Calculated properties

- cubic trirubidium antimonide [Fm-3m], in the K3Sb lattice: PBEsol+D3(BJ) computed band-gap energy 1.3 eV; vs observed: unstrained Rb3Sb (β, Fm-3m): band gap 1.0 eV
- cubic BaF2 [Fm-3m], +1.5% uniaxial strain along [110]: DFT (LDA) computed band-gap energy 6.7 eV; vs observed: unstrained BaF2 (Fm-3m): band gap 10.5 eV
- trigonal C3Si2Ti [P3m1], (0001) in-plane biaxial strain of +1.5%: GW (G0W0 from PBE) computed band-gap energy 1.7 eV
- rhombohedral germanium(II) telluride, -2% axial strain in the [1-100] direction: PBEsol0 computed band-gap energy 1.1 eV; vs observed: unstrained GeTe (distorted rock salt, R3m): band gap 0.6 eV
- tetragonal Cd2SSe [P-4m2], +2% axial strain in the [001] direction: HSE06@PBE computed band-gap energy 1.6 eV
- rock-salt magnesium selenide: HSE06@PBE computed band-gap energy 2.7 eV; vs observed: MgSe (zinc blende, F-43m): band gap 4.05 eV (300 K)
- ScAl2N3 [P3m1], on the lattice of GaAl2N3: LDA (VWN) computed band-gap energy 2.8 eV
- breithauptite (nickel monoantimonide) [P63/mmc], -1.5% axial strain in the [0001] direction: DFT (LDA) computed band-gap energy 0.0 eV
- rhombohedral AlInN2 (aluminum indium nitride) [R-3m], in the ScInN2 lattice: PW91 computed band-gap energy 0.8 eV; vs observed: Al0.5In0.5N (alloy, wurtzite, P63mc): optical gap 2.56 eV (film, sputtered on sapphire, degenerate n-type 10^20-10^21 cm-3, Burstein-Moss shifted)
- 2H-SiC [P63mc], -0.5% biaxial strain in the (10-10) plane: DFT-PBE computed band-gap energy 2.3 eV; vs observed: unstrained SiC (2H, P63mc): band gap 3.2 eV
- nitratine (nitrate of soda) [R-3c], 7.5 GPa: DFT-PBE computed band-gap energy 3.2 eV
- orthorhombic GeNbSiTi [Cmm2]: DFT-PBEsol computed band-gap energy 0.0 eV